DFT results

PET-OMAD-S (machine-learned potential) run on α-ThSi2-type lanthanum disilicide, In-for-Si substitution, sublattice concentration 1/20 finished: ΔE_sub = 0.32 eV
SCAN run on (11-20)-oriented ordered Sc0.5Al0.5N surface (R-3m), thickness t = 9.2 Å (remark: doubtful: it includes the strain energy of another functional's geometry) finished: E_surf = 2.81 J/m^2
DFT (PBEsol) run on Ag-Ni-Sn compound Ag2NiSn (Pmn21), (100) facet, thickness t = 9.1 Å finished: E_surf = 0.95 J/m^2
r2SCAN meta-GGA run on (100)-oriented molybdenum diphosphide surface (C2/m), thickness t = 7.4 Å (remark: doubtful: it includes the strain energy of another functional's geometry) finished: E_surf = 1.57 J/m^2
DFT (PBEsol) run on CdMgO2 (R-3m), (10-10) surface, 5.4 Å film finished: E_vac − E_VBM = 4.12 eV
DFT (PBEsol) run on (10-11)-oriented rh-indium oxide surface, thickness t = 4.6 Å finished: E_vac − E_VBM = 5.99 eV [measured: In2O3 (Ia-3): ionisation energy 8.15 eV]
optB88-vdW run on CdSnSb2 (P3m1), (11-20) surface, 6.9 Å film finished: E_surf = 0.40 J/m^2
revPBE run on HfZr2N4 (hafnium zirconium nitride) (Imma) finished: conduction-band effective mass = 0.27 m₀
DFT (PBE) run on SnSi2CGe2 (P3m1), Al-for-Sn substitution (4-fold site), sublattice concentration 1/6 (remark: doubtful) finished: total spin magnetic moment of the cell = 0.360 μ_B, maximum local spin moment = 0.022 μ_B
DFT (PBE) run on Pt4GeSi3 (Pm) finished: formation energy from the elements = -0.61 eV atom⁻¹
DFT (PBE) run on AgI (I4/mmm), Se substituting for I, under -0.8% of biaxial strain in the (001) plane, 1 in 16 (remark: doubtful: it includes the strain energy of another functional's geometry) finished: ΔE_sub = 0.90 eV
rigid-ion Morse (force field) run on reidite (zirconium silicate), (001) facet, thickness t = 10.6 Å finished: E_surf = 1.73 J/m^2
MACE-MPA-0 (machine-learned potential) run on ordered TiSi0.5Ge0.5 (P2/m), neutral Ti vacancy, 24-atom cell, μ_i = μ_i(pure element) finished: energy of formation = 1.42 eV
DFT (PBEsol) run on RuCoSi2 (ruthenium cobalt silicide) (P21), (100) facet, thickness t = 13.7 Å finished: magnetic moment per atom = 0.07 μ_B/atom
DFT (PBE) run on (001)-oriented yttrium dodecaboride surface (Fm-3m), thickness t = 11.2 Å finished: electronic DOS in a window of about ±0.2 eV centered on the Fermi energy = 0.173 states/eV per atom
r2SCAN meta-GGA run on IrO2 (P42/mnm), neutral Ir vacancy, 24-atom cell finished: average outward breathing displacement of the defect's nearest neighbours = 0.111 Å, greatest distance moved by any host atom = 0.152 Å
DFT-LDA run on HgZnS2 (P3m1), Sb substituting for Hg (site 2 of 3), 1 in 9 (remark: doubtful) finished: total spin magnetic moment of the cell = 0.209 μ_B, maximum local spin moment = 0.052 μ_B
DFT (PBE) run on sulvanite-type Cu3TaS4 (P-43m), neutral Cu-on-Ta antisite, 32-atom cell finished: total spin magnetic moment of the cell = 2 μ_B, maximum local spin moment = 0.256 μ_B
r2SCAN meta-GGA run on SnGe2 (tin germanide) (C2/m) finished: calculated bandgap = 0.00 eV
PET-OMAD-S (machine-learned potential) run on Sn3GeSi2 (Imm2) (remark: without LO-TO splitting) finished: top zone-centre optical mode = 336 cm^-1
DFT (PBEsol) run on Sr2HfRuO6 (strontium hafnium ruthenium oxide) (I4/m) finished: formation energy from the elements = -2.68 eV atom⁻¹
DFT (PBEsol) run on Li4AlTaO6 (lithium aluminum tantalum oxide) (Amm2), (010) facet, thickness t = 10.3 Å finished: E_vac − E_VBM = 5.12 eV
rev-vdW-DF2 run on Ga3AlN4 (P3m1), (11-20) surface, 4.7 Å film finished: calculated bandgap = 1.38 eV [measured: Ga3AlN4 (alloy, P63mc): band gap 3.95 eV (film, 106 nm, 300 K, spectroscopic ellipsometry)]
DFT (PBEsol) run on PtGe2 (Pnnm), (010) surface, 12.4 Å film finished: work function = 4.63 eV
revPBE run on ordered In0.5Ga0.5N (R3m), Sn-for-Ga substitution, sublattice concentration 1/7 (remark: doubtful: it includes the strain energy of another functional's geometry) finished: ΔE_sub = 1.17 eV
PW91 run on CaSr3 (Pm-3m), (111) surface, 10.2 Å film finished: work function = 1.06 eV
DFT (PBEsol) run on SrLa (P-6m2), (11-20) surface, 5.8 Å film finished: electronic DOS in a window of about ±0.2 eV centered on the Fermi energy = 1.152 states/eV per atom
DFT (PBEsol) run on (100)-oriented tetragonal hafnium oxide surface, thickness t = 3.6 Å finished: calculated smallest valence-to-conduction band gap at the same k-point = 3.797 eV [measured: bulk HfO2 (monoclinic, P21/c): smallest direct gap 5.61 eV (powder, 300 K, diffuse reflectance)]
DFT (PBE) run on Ti2GaAs3 (P-6m2), Cd substituting for Ga, 1 in 4 finished: ΔE_sub = -0.18 eV
DFT-LDA run on (010)-oriented ordered Zr0.5Ti0.5O2 surface (Pc), thickness t = 14.9 Å finished: electron affinity (EA) = 4.61 eV
DFT (PBEsol) run on CaZn5O6 (calcium zinc oxide) (P3m1), neutral Zn vacancy (site 3 of 5), periodic cell with 36 atoms (remark: doubtful: the moment doesn't fit the electron count, so bands are partly filled on this k-mesh) finished: total spin magnetic moment of the cell = 1.743 μ_B, maximum local spin moment = 0.319 μ_B
HSE06 hybrid DFT run on HfSSe (P3m1), two-dimensional crystal, 4 monolayers (remark: doubtful) finished: E_vac − E_VBM = 6.23 eV